First-principles data

| crystal | symmetry | case | experimental value | method | remark | result |
|---|---|---|---|---|---|---|
| Al3PAs2 | P3m1 | -3% uniaxial strain along [11-20] | - | GGA-PBE | - | average lateral strain 0.720 % |
| HCrO2 | Pmn21 | - | volume = 7.82 Å³/atom (diffraction) | MACE-MPA-0 (machine-learned potential) | not the ground state | V/N 8.2 Å³ per atom |
| orthorhombic Pb2TiHfO6 | No. 25 | - | - | HSEsol | - | calculated band gap 3.38 eV |
| MnNiCl4 | - | atomically thin sheet | - | r2SCAN+rVV10 | - | net magnetic moment μ 1.17 μB per atom |
| tetragonal YIn2AlN4 | No. 139 | - | - | GGA-PBE | - | minimum optical phonon frequency ω_min at the Γ point (imaginary modes negative) -296.1 cm⁻¹ |
| Zr6CoAlSb | P-62m | - | - | GGA-PBEsol | - | DOS near EF (about ±0.4 eV) 0.926 states/eV per atom; relative energy vs. P-6 ordering -3.175 meV/atom |
| 4H-Ge | - | +2% (0001) biaxial strain | unstrained Ge (Fd-3m): volume = 22.63 Å³/atom (298 K, diffraction) | GGA-PBEsol | - | V/N 23.7 Å³ per atom |
| orthorhombic KTiSn2O6 | No. 38 | - | - | revTPSS | - | DOS near EF (about ±0.2 eV) 0.209 states/eV per atom |
| CsO | Immm | - | - | GGA-PBEsol | - | calculated lowest direct bandgap 1.778 eV |
| rhombohedral LiTaF3 | No. 148 | - | - | r2SCANh | - | calculated lowest direct bandgap 0.585 eV |
| Pb4SSeTe2 | Pmm2 | +1.6% biaxial strain in the (010) plane, other dimensions held | - | GGA-PBE | - | electron band mass 0.14 m0 |
| hexagonal GdCuSn | No. 186 | +2% uniaxial strain parallel to [1-100] | - | GGA-PBE | - | V/N 22.5 Å³ per atom |